First-principles data

With DFT (PBE), we obtain for monoclinic Cd3In2O8Si in Cm, #8 (ε_biax = +2% in the (100) plane) a length of lattice vector a of 17.85 angstrom, a length of lattice vector b of 3.419 angstrom, a unit cell dimension c of 6.498 angstrom, a theoretical density of 6.103 g/cm^3, an average nearest-neighbor distance ⟨d_NN⟩ of 2.023 angstrom and a min. In–1NN distance of 2.161 angstrom.

With DFT (PBE), we obtain for cubic Al12Lu4Ni in Im-3m, #229 a length of lattice vector a of 8.501 angstrom.

With DFT (PBEsol), we obtain for ZrTi5 in P-6m2 (at 10 GPa) a length of lattice vector a of 2.865 angstrom, a unit cell dimension c of 13.78 angstrom, a theoretical density of 5.604 g/cm^3, an average nearest-neighbor distance ⟨d_NN⟩ of 2.769 angstrom, a min. Zr–1NN distance of 2.865 angstrom and a largest Zr–ligand distance in the first coordination shell of 2.979 angstrom.

With DFT (PBEsol), we obtain for tetragonal I2Li4Se2Sr in P4/mmm, #123 (-2% strain applied along the [110] axis) a length of lattice vector a of 4.642 angstrom, a unit cell dimension c of 11.34 angstrom, a theoretical density of 3.582 g/cm^3, an average nearest-neighbor distance ⟨d_NN⟩ of 2.663 angstrom, a min. Se–1NN distance of 2.461 angstrom and a largest Se–ligand distance in the first coordination shell of 2.461 angstrom.

Calculations on rhombohedral CoGe4Ni in R-3m, #166 with DFT (PBEsol) yield a length of lattice vector a of 3.972 angstrom, a unit cell dimension c of 19.48 angstrom, a theoretical density of 7.636 g/cm^3, an average nearest-neighbor distance ⟨d_NN⟩ of 2.417 angstrom, a min. Ni–1NN distance of 2.444 angstrom and a largest Ni–ligand distance in the first coordination shell of 2.466 angstrom.

Calculations on rhombohedral C3HfNZr3 in R3m, #160 with DFT (r2SCAN) yield a length of lattice vector a of 3.301 angstrom, a unit cell dimension c of 32.27 angstrom, a theoretical density of 8.214 g/cm^3, an average nearest-neighbor distance ⟨d_NN⟩ of 2.307 angstrom, a min. N–1NN distance of 2.352 angstrom and a largest N–ligand distance in the first coordination shell of 2.356 angstrom.

Calculations on tetragonal BaMnSb2 in I4/mmm, #139 with DFT (PBEsol) yield a length of lattice vector a of 4.379 angstrom, a unit cell dimension c of 24.07 angstrom, a theoretical density of 6.271 g/cm^3, an average nearest-neighbor distance ⟨d_NN⟩ of 2.999 angstrom, a min. Sb–1NN distance of 2.687 angstrom and a largest Sb–ligand distance in the first coordination shell of 3.097 angstrom. Experimentally, it has a = 4.53, c = 24.34 Å (D023).

With DFT (PBE), we obtain for orthorhombic CuGe4Mn3Y2 in Pmm2, #25 a length of lattice vector a of 3.978 angstrom, a length of lattice vector b of 4.003 angstrom and a unit cell dimension c of 10.74 angstrom.

Calculations on tetragonal Br2Cu3O4Sr2 in I4/mmm, #139 (+1% strain applied along the [001] axis) with DFT (PBEsol) yield a length of lattice vector a of 5.444 angstrom, a unit cell dimension c of 13.49 angstrom, a theoretical density of 4.897 g/cm^3, an average nearest-neighbor distance ⟨d_NN⟩ of 2.274 angstrom, a min. Sr–1NN distance of 2.606 angstrom and a largest Sr–ligand distance in the first coordination shell of 2.606 angstrom. Experimentally, unstrained Br2Cu3O4Sr2 (I4/mmm) has a = 5.489, c = 13.306 Å (diffraction).

With DFT (r2SCAN), we obtain for trigonal titanium dioxide (TiO2) in P3221, #154 (+1.6% strain applied along the [1-100] axis) a length of lattice vector a of 5.783 angstrom, a unit cell dimension c of 6.235 angstrom, a theoretical density of 2.226 g/cm^3, an average nearest-neighbor distance ⟨d_NN⟩ of 1.812 angstrom, a min. Ti–1NN distance of 1.810 angstrom and a largest Ti–ligand distance in the first coordination shell of 1.815 angstrom. Experiment gives unstrained TiO2 (tetragonal) a density of 4.24 g/cm³ (X-ray).

With DFT (PBE), we obtain for CsCl-type RuTi (ε_biax = +1.2% in the (111) plane) a length of lattice vector a of 3.094 angstrom, a theoretical density of 8.350 g/cm^3, an average nearest-neighbor distance ⟨d_NN⟩ of 2.639 angstrom, a min. Ru–1NN distance of 2.639 angstrom, a largest Ru–ligand distance in the first coordination shell of 2.693 angstrom and a strain component in the direction normal to (111) of -1.107 %. Experimentally, unstrained RuTi (B2, Pm-3m) has a = 3.067 Å.

Calculations on tetragonal ordered Mg0.5Zn0.5O in P-4m2, #115 (ε_biax = -2% in the (001) plane) with DFT (LDA) yield a length of lattice vector a of 3.152 angstrom, a unit cell dimension c of 4.567 angstrom, a theoretical density of 4.453 g/cm^3, an average nearest-neighbor distance ⟨d_NN⟩ of 1.943 angstrom, a min. Zn–1NN distance of 1.952 angstrom and a largest Zn–ligand distance in the first coordination shell of 1.952 angstrom.

With DFT (PBEsol), we obtain for rhombohedral Hg5S3SeTe in R3m, #160 (ε_biax = -4.5% in the (0001) plane) a length of lattice vector a of 4.089 angstrom, a unit cell dimension c of 55.01 angstrom, a theoretical density of 8.166 g/cm^3, an average nearest-neighbor distance ⟨d_NN⟩ of 2.549 angstrom, a min. Hg–1NN distance of 2.488 angstrom and a largest Hg–ligand distance in the first coordination shell of 2.781 angstrom.

With DFT (PBEsol), we obtain for Nb2AsP in Pc (+0.75% uniaxial strain along [001]) a length of lattice vector a of 4.775 angstrom, a length of lattice vector b of 4.772 angstrom, a unit cell dimension c of 6.250 angstrom, a theoretical density of 7.377 g/cm^3, an average nearest-neighbor distance ⟨d_NN⟩ of 2.550 angstrom and a min. P–1NN distance of 2.544 angstrom.

Calculations on tetragonal FNiPSn in P4/mmm, #123 (at a pressure of 12 GPa) with DFT (PBE) yield a length of lattice vector a of 3.698 angstrom, a unit cell dimension c of 4.407 angstrom, a theoretical density of 6.267 g/cm^3, an average nearest-neighbor distance ⟨d_NN⟩ of 2.203 angstrom, a min. Sn–1NN distance of 2.203 angstrom and a largest Sn–ligand distance in the first coordination shell of 2.203 angstrom.

Calculations on orthorhombic AlB3N4 in Imm2, #44 (at a pressure of 4 GPa) with PBE+D3(BJ) yield a length of lattice vector a of 2.625 angstrom, a length of lattice vector b of 12.16 angstrom, a unit cell dimension c of 4.690 angstrom, a theoretical density of 2.561 g/cm^3, an average nearest-neighbor distance ⟨d_NN⟩ of 1.493 angstrom and a min. Al–1NN distance of 1.656 angstrom.

With DFT (PBE), we obtain for monoclinic Ge2NiPt3Si2 in Pm, #6 (ε_biax = +1.2% in the (001) plane) a length of lattice vector a of 5.728 angstrom, a length of lattice vector b of 3.637 angstrom, a unit cell dimension c of 5.969 angstrom, a theoretical density of 11.29 g/cm^3, an average nearest-neighbor distance ⟨d_NN⟩ of 2.438 angstrom and a min. Ni–1NN distance of 2.381 angstrom.

Calculations on tetragonal KNbO6SrZr in P4/nmm, #129 (ε_biax = +0.75% in the (001) plane) with DFT (r2SCAN) yield a length of lattice vector a of 5.816 angstrom, a unit cell dimension c of 8.138 angstrom, a theoretical density of 4.908 g/cm^3, an average nearest-neighbor distance ⟨d_NN⟩ of 2.181 angstrom, a min. K–1NN distance of 2.886 angstrom and a largest K–ligand distance in the first coordination shell of 2.910 angstrom.

With DFT (PBE), we obtain for monoclinic HfMo2N6W3 in C2/m, #12 (ε_biax = -1.2% in the (001) plane) a length of lattice vector a of 14.76 angstrom, a length of lattice vector b of 2.863 angstrom, a unit cell dimension c of 5.825 angstrom, a theoretical density of 13.58 g/cm^3, an average nearest-neighbor distance ⟨d_NN⟩ of 2.175 angstrom and a min. Mo–1NN distance of 2.162 angstrom.

Calculations on InGa3Se2S2 in P3m1 with PBE+D3(BJ) yield a length of lattice vector a of 3.755 angstrom, a unit cell dimension c of 15.90 angstrom, a theoretical density of 4.669 g/cm^3, an average nearest-neighbor distance ⟨d_NN⟩ of 2.461 angstrom, a min. Se–1NN distance of 2.477 angstrom and a largest Se–ligand distance in the first coordination shell of 2.478 angstrom.

Calculations on YGaAl2N4 in C2/m with DFT (r2SCAN) yield a length of lattice vector a of 10.19 angstrom, a length of lattice vector b of 3.057 angstrom, a unit cell dimension c of 5.323 angstrom, a theoretical density of 5.458 g/cm^3, an average nearest-neighbor distance ⟨d_NN⟩ of 2.051 angstrom and a lattice angle β of the conventional cell of 99.79 deg.

With DFT (r2SCAN), we obtain for In2Al4As4BiP in P3m1 (at 6 GPa) a length of lattice vector a of 4.019 angstrom, a theoretical density of 5.162 g/cm^3, an average nearest-neighbor distance ⟨d_NN⟩ of 2.437 angstrom, a min. Al–1NN distance of 2.308 angstrom, a largest Al–ligand distance in the first coordination shell of 2.662 angstrom and a volumetric change of -7.853 %.

With PBE+U, we obtain for KMnHf2F11 in P-1 a length of lattice vector a of 5.841 angstrom, a length of lattice vector b of 5.895 angstrom and a unit cell dimension c of 7.786 angstrom.

With DFT (PBEsol), we obtain for monoclinic InN7Sc5Y in Cm, #8 (ε_biax = -1% in the (001) plane) a length of lattice vector a of 10.56 angstrom, a length of lattice vector b of 3.191 angstrom, a unit cell dimension c of 9.720 angstrom, a theoretical density of 5.366 g/cm^3, an average nearest-neighbor distance ⟨d_NN⟩ of 2.217 angstrom and a min. Y–1NN distance of 2.315 angstrom.